Crystal & Symmetry & System & Method & Remark & Result & lab value \\
\hline
orthorhombic ordered Mg$_{0.5}$Zn$_{0.5}$Te & Pmc2$_{1}$, #26 & (100) biaxial strain, ε = +2.4% & vdW-DF-C09 & - & average volume per atom 32.2 A^3/atom & - \\
trigonal WTa$_{2}$S$_{5}$Te & P3m1, #156 & - & TASK & - & density of electronic states g(E) within roughly 0.2 eV on either side of the Fermi level 0.656 states/eV per atom & - \\
Hg4S2SeTe & Cm & on the lattice of Pb4S2SeTe & LDA & - & density of electronic states g(E) within roughly 0.2 eV on either side of the Fermi level 0.149 states/eV per atom & - \\
tetragonal YHfCu$_{2}$ & P4/mmm, #123 & - & PBEsol & - & theoretical bandgap energy 0.00 eV & - \\
K2SrIn & P4/mmm & - & PBEsol & - & K$_{0}$ 9 GPa & - \\
hexagonal Zr$_{3}$Ti$_{3}$Ge$_{2}$As & P$\bar{6}$2m, #189 & (0001) biaxial strain, ε = +2% & HISS & - & theoretical bandgap energy 0.00 eV & - \\
monoclinic BaSrScSbO$_{6}$ & Cm, #8 & - & MACE-MPA-0+D3(BJ) (machine-learned potential) & - & average volume per atom 13.6 A^3/atom & - \\
trigonal CaCd$_{2}$Sb$_{2}$ & P$\bar{3}$m1, #164 & P = 2 GPa & r2SCAN & - & softest optical mode frequency at q = 0 (negative if unstable) 50.47 cm^-1 & - \\
cubic AgSeF$_{6}$ & Fm$\bar{3}$m, #225 & - & r2SCAN & - & density of electronic states g(E) within roughly 0.2 eV on either side of the Fermi level 0.156 states/eV per atom & - \\
rhombohedral Mg$_{2}$In$_{2}$O$_{5}$ & R3m, #160 & uniaxially strained by +1.5% along [0001] & PET-MAD-S 1.6 (machine-learned potential) & - & average volume per atom 13.0 A^3/atom & - \\
rhombohedral Cd$_{2}$Sc$_{3}$InO$_{8}$ & R$\bar{3}$m, #166 & -3.6% biaxial (0001) strain at constant perpendicular cell length & PBEsol & - & total energy per atom referenced to zero strain 39.42 meV per atom; mean in-plane stress (negative in compression) -14.40 GPa & - \\
monoclinic Bi$_{2}$S$_{2}$Te & C2/m, #12 & uniaxially strained by -1.5% along [100] & rev-vdW-DF2 & - & softest optical mode frequency at q = 0 (negative if unstable) 46.55 cm^-1 & - \\
rhombohedral AlCdInO$_{4}$ & R3m, #160 & - & vdW-DF3-opt1 & - & average volume per atom 12.3 A^3/atom & - \\
monoclinic BiSb$_{3}$STe$_{5}$ & Pm, #6 & uniaxially strained by +2.4% along [001] & SevenNet-0+D3(BJ) (machine-learned potential) & without LO-TO splitting & ω$_{max}$(Γ) 172 cm^-1 & - \\
LiIBr2 & R-3m & - & r2SCAN & - & calculated density 3.868 g/cm³; average nearest-neighbor distance ⟨d$_{NN}$⟩ 2.742 Å; a 4.224 Å; c-axis length 24.48 Å; average Li-site bond length (6 nearest neighbors) 2.789 Å & - \\
monoclinic In$_{2}$Te & C2/m, #12 & (001) biaxial strain, ε = -4.5% & WC & - & density of electronic states g(E) within roughly 0.2 eV on either side of the Fermi level 0.300 states/eV per atom & - \\
hexagonal KGaO$_{2}$ & P6$_{3}$/mmc, #194 & - & SCAN+rVV10 & doubtful & harmonic mean of the directional hole effective masses 1.542 mₑ & - \\
PdAgZn2 & Fm-3m & - & revTPSS & - & density of electronic states g(E) within roughly 0.2 eV on either side of the Fermi level 0.304 states/eV per atom; Fermi-surface average of v$_{F}$ 11.52 10⁵ m/s & - \\
Ti6In2P & P-62m & - & r2SCAN & - & ΔH$_{f}$ -0.53 eV per atom & - \\
α-PbO2-type SnO2 & Pbcn & +2.4% biaxial strain in the (001) plane, other dimensions held & r2SCAN & - & total energy per atom referenced to zero strain 17.91 meV per atom; mean in-plane stress (negative in compression) 9.518 GPa & - \\
rock-salt GaN & Fm-3m & - & PET-OMat-S+D3(BJ) (machine-learned potential) & - & average volume per atom 9.5 A^3/atom & GaN (P63mc): volume 11.52 Å³/atom (diffraction) \\
rhombohedral PdPt$_{2}$Bi$_{2}$ & R$\bar{3}$m, #166 & - & HSE06 & - & softest optical mode frequency at q = 0 (negative if unstable) 75.52 cm^-1 & - \\
tetragonal AgCd$_{2}$InS$_{4}$ & I$\bar{4}$2m, #121 & - & PBEsol & - & electron effective mass 0.09 mₑ & - \\
orthorhombic Ti$_{3}$Ru & Immm, #71 & (001) biaxial strain, ε = -2% & PBEsol+DMFT & - & largest long-lived d-shell local moment in the paramagnetic state 0.180 Bohr magnetons; maximum short-time (τ = 0) d-shell moment 1.649 Bohr magnetons; quasiparticle mass enhancement 1/Z 1.186 & - \\